Calculated properties

When CoSi2 (Fm-3m) is measured, the bulk modulus is 158 GPa (298 K, 660 Å film on Si(100), from fitted C11 and C12, Brillouin scattering).
Task: estimate the DFT-PBE result for fluorite-type CoSi₂.
Answer: B_0 179 GPa

Task: estimate the PET-OMat-S (machine-learned potential) result for tetragonal Fe₂Pd₃Pt₃ [P4mm, no. 99].
Answer: B_0 172 GPa

Task: estimate the EAM (force field) result for cubic Cu₆NiPt [Fm-3m, no. 225].
Answer: B_0 153 GPa

Q: What does DFT-r2SCAN give for cubic KLaO₆Zr₂ [Fm-3m, no. 225]?
A: The B_0 is 172 GPa.

Q: What does GFN1-xTB (tight binding) give for zinc-blende Si₀.₅Ge₀.₅ [F-43m, no. 216]?
A: The B_0 is 76 GPa.

Task: estimate the SevenNet-0 (machine-learned potential) result for monoclinic C₂N₂Nb₃Ta [C2/m, no. 12].
Answer: B_0 281 GPa

Q: What does MACE-MPA-0 (machine-learned potential) give for tetragonal Fe₂Mn₉Pt [P4/mmm, no. 123]?
A: The B_0 is 126 GPa.

Q: What does MACE-MPA-0+D3(BJ) (machine-learned potential) give for Ba2ZrPbO6 [P4/mmm]?
A: The B_0 is 132 GPa.

Q: What does DFT-PBEsol give for trigonal Ga₂InO₆Y [P-3m1, no. 164]?
A: The B_0 is 180 GPa.

Experiment gives AlO3Y (Pnma) a bulk modulus of 192 GPa (isothermal equation of state from diffraction to 8.8 GPa).
Q: What does MACE-MPA-0+D3(BJ) (machine-learned potential) give for rhombohedral AlO₃Y [R32, no. 155]?
A: The B_0 is 181 GPa.

Task: estimate the GFN1-xTB (tight binding) result for tetragonal Ge₂Si [I4/mmm, no. 139] (remark: doubtful: it relaxed to a cell whose proportions differ from the given one's by over 8%).
Answer: B_0 43 GPa

Task: estimate the PET-OMat-S (machine-learned potential) result for monoclinic O₅WZr [Pm, no. 6].
Answer: B_0 102 GPa